compound	symmetry	system	expt.	theory	remark	result
zinc-blende CdO	-	-	CdO (Fm-3m): volume 12.94 Å³/atom (diffraction)	DFT-PBEsol	-	average volume per atom 16.3 Å^3/atom
rock-salt ZrN	Fm-3m	+1.5% biaxial strain in the (001) plane	unstrained ZrN (Fm-3m): volume 11.99 Å³/atom (diffraction)	DFT-PBE	-	average volume per atom 12.4 Å^3/atom
TaWS$_{4}$	#187	-	-	rev-vdW-DF2	-	average volume per atom 18.7 Å^3/atom
Pb$_{2}$SnHfO$_{6}$	#160	-	-	DFT-PBE	-	lattice parameter a 5.862 angstrom; lattice constant c 14.57 angstrom; density 9.276 g/cc; average nearest-neighbor distance 2.138 angstrom
La$_{2}$TeO$_{6}$	#148	-	-	DFT-PBE	doubtful	static dielectric constant 27.4
CoNi3Si2	P-3m1	-	-	DFT-PBE	-	average volume per atom 10.9 Å^3/atom
Fe$_{2}$SbPSe$_{6}$	-	2D slab	-	DFT-PBEsol	-	net spin moment 0.17 μB per atom
CuScPCl	#160	-	-	DFT (LDA)	-	net spin moment 0.00 μB per atom
ordered Sn$_{0.5}$Ge$_{0.5}$N	#166	-	-	SCAN	-	near-Fermi-level density of states (DOS, window half-width ≈ 0.2 eV) 0.262 states/eV per atom; average v$_{F}$ 5.347 10⁵ m/s
ordered Ge$_{0.6}$Si$_{0.4}$	#166	-	Ge0.6Si0.4 (alloy, amorphous): optical gap 1.53 eV (film, hydrogenated (about 10 at.% H), E04 gap (absorption 10^4 cm-1), photothermal deflection spectroscopy)	HSEsol	-	calculated band gap 0.89 eV
InCu2	P-3m1	on the lattice of AgCu2	-	DFT-PBEsol	doubtful	average v$_{F}$ 9.322 10⁵ m/s
Sr2ScNbO6	Amm2	-	-	MACE-MPA-0 (machine-learned potential)	-	min. optical phonon freq. at Γ (imag. as negative) 53.15 cm^-1
Ti2MoAl5	Pmm2	-	-	PET-OMAD-S (machine-learned potential)	-	min. optical phonon freq. at Γ (imag. as negative) 158.2 cm^-1
MoSTe	R3m	-	-	HSE06@PBE	-	calculated band gap 0.90 eV
Si-I	-	-	volume 20.02 Å³/atom (diffraction)	CHGNet 0.3.0 (machine-learned potential)	-	average volume per atom 20.4 Å^3/atom
L12 MnNi$_{3}$	#221	(001) biaxial strain, ε = -0.75%	-	DFT-PBE	-	density 8.517 g/cc; average nearest-neighbor distance 2.503 angstrom; shortest Ni–neighbor distance in the first coordination shell 2.503 angstrom; maximum first-shell bond length around nickel 2.523 angstrom; ε$_{⊥}$ (normal to the (001) plane) 0.825 %
PdIn	Pm-3m	-	band gap 0 eV (B2, a metal, no gap)	rev-vdW-DF2	-	calculated band gap 0.00 eV
Ba$_{3}$P	#193	under an applied pressure of 6 GPa	-	MACE-MPA-0 (machine-learned potential)	-	average volume per atom 36.5 Å^3/atom
Ba3B2N4	P212121	+2.4% biaxial strain in the (001) plane	-	PET-MAD-S 1.6+D3(BJ) (machine-learned potential)	-	energy difference ΔE with respect to the unstrained lattice 5.843 meV atom⁻¹; mean in-plane stress (negative in compression) 2.078 GPa
OsFe$_{3}$B$_{4}$	#6	(001) biaxial strain, ε = +2%	-	DFT-PBE	-	lattice parameter a 4.183 angstrom; lattice parameter b 3.016 angstrom; lattice constant c 5.545 angstrom; density 9.521 g/cc; average nearest-neighbor distance 1.992 angstrom; shortest Os–neighbor distance in the first coordination shell 2.213 angstrom
sillimanite (Al2SiO5)	Pnma	-0.8% biaxial strain in the (100) plane	-	DFT-PBEsol	-	m$_{e}$* 0.42 m0
Cs$_{2}$LiLuCl$_{6}$	#166	+2.4% strain applied along the [11-20] axis	-	DFT (LDA)	-	harmonic mean of the directional hole effective masses 1.609 m0; energy difference ΔE with respect to the unstrained lattice 1.475 meV atom⁻¹; uniaxial stress (+ tensile, − compressive) 0.771 GPa
cubic AlP	-	(001) biaxial strain, ε = +2.25%	unstrained AlP (zincblende, F-43m): band gap 2.45 eV (298 K, indirect)	DFT-HSE06	-	calculated band gap 2.15 eV
MgZn$_{2}$Se$_{3}$	#156	-	-	HSE06@PBE	-	calculated band gap 2.54 eV